Computed values

| Formula | Symmetry | System | experiment | Method | Remark | Result |
|---|---|---|---|---|---|---|
| trigonal AlIn2Sb2As | P3m1 | - | - | PBE+D3 | - | calculated band gap 0.0 eV |
| GaAlN2 | P3m1 | - | - | PBEsol+D3 | - | calculated minimum vertical band gap 2.517 eV |
| orthorhombic Ga2MoB2 | Imm2 | - | - | DFT-LDA | doubtful: it includes the strain energy of another functional's geometry | E_f 0.1 eV atom⁻¹ |
| NiSi | F-43m | - | NiSi (Pnma): formation enthalpy -83.9 kJ/mol (298 K) | DFT-LDA | doubtful: it includes the strain energy of another functional's geometry | E_f 0.3 eV atom⁻¹ |
| SiGe | Cm | +1.5% shear strain between [001] and [010] | - | DFT (PBE) | - | calculated minimum vertical band gap 0.493 eV |
| trigonal NbTaC | P3m1 | P3m1-type order, 50% pairs of dissimilar atoms | - | MS2 | doubtful: it includes the strain energy of another functional's geometry | energy per atom referenced to the P3m1-ordered phase with 33% unlike pairs -1.737 meV/atom |
| monoclinic CuAl2 | C2/m | - | CuAl2 (θ, I4/mcm): density 4.36 g/cm³ | DFT (PBEsol) | - | length of lattice vector a 8.627 Å; unit cell dimension b 2.823 Å; c-axis lattice parameter 7.632 Å; density 4.548 g/cm^3; ⟨d_NN⟩ 2.619 Å; interaxial angle β in the conventional cell 112.6 ° |
| CdHgSSe | P3m1 | at 4 GPa | - | r2SCAN meta-GGA | - | length of lattice vector a 4.183 Å; c-axis lattice parameter 6.830 Å; density 6.804 g/cm^3; ⟨d_NN⟩ 2.532 Å; mean bond length between the Hg site and its 4 nearest neighbours 2.560 Å |
| monoclinic ZnMgLi4SiGeO8 | Pm | at 4.5 GPa | - | DFT (PBEsol) | - | calculated band gap 3.9 eV |
| molybdenum ditelluride | - | nanosheet, +4.8% uniaxial strain along the shortest lattice vector, other dimensions fixed | - | DFT (PBE) | - | conduction band minimum below the vacuum level 4.1 eV |
| cubic In4ZnCdO8 | F-43m | - | - | DFT (PBEsol) | - | Voigt-Reuss-Hill Poisson ratio ν_VRH 0.344; polycrystalline longitudinal sound velocity 5.587 km/s; isotropic aggregate V_S 2.728 km/s; Debye temperature derived from elastic moduli 384.4 K |
| Zn2TiSnO6 | C2/m | - | - | r2SCAN meta-GGA | - | calculated minimum vertical band gap 2.632 eV |
| orthorhombic Ir3TiO8 | Cmmm | [001] axis strained by +2%, remaining dimensions unchanged | - | DFT (PBE) | - | mean density of states in a window of roughly ±0.4 eV centred on E_F 0.423 states/eV per atom; E_strain 6.702 meV/atom; uniaxial stress σ (positive in tension) 9.744 GPa |
| NbReS2Te2 | P-6m2 | - | - | DFT (PBEsol) | - | calculated band gap 0.0 eV |
| rhombohedral Hg3PbS4 | R3m | - | - | DFT (PBEsol) | - | E_f -0.2 eV atom⁻¹ |
| NiPt | R-3m | +1.2% uniaxial strain along [0001] | - | DFT (PBEsol) | - | length of lattice vector a 2.671 Å; c-axis lattice parameter 12.70 Å; density 16.11 g/cm^3; ⟨d_NN⟩ 2.619 Å; smallest first-neighbour distance of nickel 2.619 Å; longest Ni–X distance (X = first-shell neighbor) 2.671 Å |
| monoclinic Cd2As3I | C2/c | biaxial ε_∥ = +4.5%, (001) plane | - | DFT (PBE) | - | calculated band gap 0.5 eV |
| rhombohedral AlGaO3 | R3c | biaxial ε_∥ = +0.5%, (0001) plane | - | DFT-LDA | - | (0001) out-of-plane strain -0.320 % |
| orthorhombic TiZrHf2O8 | C222 | biaxial ε_∥ = +3%, (001) plane | - | rev-vdW-DF2 | doubtful | m_e* 0.96 m_e |
| MoSeTe | P3m1 | at 2 GPa | - | PBE+D3(BJ) | - | DOS(E_F) 0.296 states/eV per atom; Fermi-surface average of v_F 3.384 10⁵ m/s |
| hexagonal ordered W0.5Mo0.5Se2 | P-6m2 | - | - | DFT-LDA | - | C33 54.87 GPa; C44 21.45 GPa; Voigt-Reuss-Hill Poisson ratio ν_VRH 0.195 |
| tetragonal Rh2LaAs2 | P4/nmm | biaxial ε_∥ = -0.75%, (001) plane | - | DFT (PBE) | - | mean density of states in a window of roughly ±0.2 eV centred on E_F 0.668 states/eV per atom; E_strain 1.107 meV/atom; mean biaxial stress (tension positive) -1.192 GPa |
| Ga4PAs3 | Amm2 | -3% biaxial strain in the (001) plane | GaP0.25As0.75 (alloy, F-43m): electron mass 0.15 m_e (5.7e+18 carriers per cm³, 300 K, n-type, reflectivity and Faraday rotation) | DFT (PBEsol) | - | m_e* 0.07 m_e |
| chalcopyrite silver aluminum diselenide | I-42d | biaxial ε_∥ = -4.5%, (100) plane | unstrained AgAlSe2 (I-42d): band gap 2.55 eV | DFT (PBE) | - | calculated minimum vertical band gap 1.170 eV |